First-principles data

Calculations on scheelite-type MoO$_{4}$Pb (pH: 5 9, window: concentration) with a Pourbaix diagram (r²SCAN, with tabulated energies of ions and oxides) yield a maximum Pourbaix decomposition energy over pH 5 to 9 and 0.6 to 1 V of 0.00 eV per atom, a highest proportion of atoms, excluding oxygen and hydrogen, that pass into solution or the gas phase between pH 5 and 9 and between 0.6 and 1 V of 0.0 %, a volume of solid oxygen-containing products normalised to the starting compound's volume, at its greatest Pourbaix instability between pH 5 and 9 and between 0.6 and 1 V of 0.0 and a maximum log₁₀ solubility (mol/kg) for pH 5–9 and potentials from 0.6 to 1 V of -7.8.